DFT results

At the DFT (PBE) level, GeSnSTe in R3m shows an average volume per atom of 27.0 Å3/atom.

According to DFT (PBEsol), Mo₃Sn in P6₃/mmc has an average volume per atom of 16.5 Å3/atom.

At the DFT (PBEsol) level, TaNb₂N₃ in P2/m shows an average volume per atom of 10.5 Å3/atom.

At the SevenNet-0 (machine-learned potential) level, dinickel germanide in P6₃/mmc (external pressure of 3 GPa) shows an average volume per atom of 11.7 Å3/atom.

As measured, Zr2N2S (P63/mmc) has a volume of 14.47 Å³/atom (diffraction). According to r2SCAN meta-GGA, Zr₂N₂S in P6₃/mmc has an average volume per atom of 14.6 Å3/atom.

According to PET-OMat-S (machine-learned potential), zinc-blende SnGe has an average volume per atom of 30.0 Å3/atom.

According to PET-OMat-S (machine-learned potential), GeSi₂C₂Sn in Imm2 has an average volume per atom of 15.4 Å3/atom.

In the lab, MgF2 (P42/mnm) shows a volume of 10.87 Å³/atom (diffraction). At the DFT (PBEsol) level, rutile MgF2 in P42/mnm shows an average volume per atom of 10.9 Å3/atom.

Measurements on unstrained NbNi3 (Pmmn) find a volume of 12.32 Å³/atom (diffraction). According to PET-MAD-S 1.6 (machine-learned potential), NbNi₃ in Pmmn (-2% isotropic strain within the (001) plane) has an average volume per atom of 11.8 Å3/atom.

At the SevenNet-0+D3(BJ) (machine-learned potential) level, TaNbN2 in Pc shows an average volume per atom of 10.8 Å3/atom.

As measured, LiCl (Fm-3m) at ambient pressure has a volume of 17.00 Å³/atom (diffraction). According to CHGNet 0.3.0+D3(BJ) (machine-learned potential), rock-salt lithium chloride in Fm3̄m (external pressure of 6 GPa) has an average volume per atom of 14.2 Å3/atom.

At the DFT (PBE) level, AgCuPdSn in F4̄3m shows an average volume per atom of 16.8 Å3/atom.

According to DFT (PBE), Mg2CdZnTe4 in Cm has an average volume per atom of 33.6 Å3/atom.

According to MACE-MPA-0 (machine-learned potential), Zr₂Ni₂Ge₃Si in Pm has an average volume per atom of 15.8 Å3/atom.

According to DFT (PBEsol), SiGe3 in P3m1 (-0.75% biaxial strain in the (0001) plane) has an average volume per atom of 21.9 Å3/atom.

According to PET-OMat-S (machine-learned potential), Ru₄RhCoAl₆ in P4mm (+1.5% isotropic strain within the (001) plane) has an average volume per atom of 13.5 Å3/atom.

According to DFT (PBEsol), Ag2LiCl2Br in P3m1 has an average volume per atom of 20.1 Å3/atom.

According to PET-OMat-S (machine-learned potential), ZnSnPAs in Pmm2 (-0.5% uniaxial deformation along [010]) has an average volume per atom of 24.7 Å3/atom.

At the EAM (force field) level, NiCuAl₂ in P2/m (remark: doubtful: it relaxed to a cell whose proportions differ from the given one's by over 8%) shows an average volume per atom of 14.2 Å3/atom.

According to DFT (PBEsol), Na₂Mg₂GeSe in Pmm2 has an average volume per atom of 26.8 Å3/atom.

In the lab, unstrained GaS (P63/mmc) shows a volume of 21.57 Å³/atom (diffraction). At the PBE+D3(BJ) level, gallium(II) sulfide in R3̄m (-1.2% isotropic strain within the (0001) plane) shows an average volume per atom of 21.4 Å3/atom.

According to PBEsol+D3, SrMgSe₂ in R3̄m (+1.5% isotropic strain within the (0001) plane) has an average volume per atom of 24.9 Å3/atom.

According to DFT (PBE), NdRh₃Ni₃As₄ in P6̄m2 has an average volume per atom of 15.1 Å3/atom.

According to r2SCAN meta-GGA, In2Ga2AlSb5 in R3m (-0.75% biaxial strain in the (0001) plane) has an average volume per atom of 31.2 Å3/atom.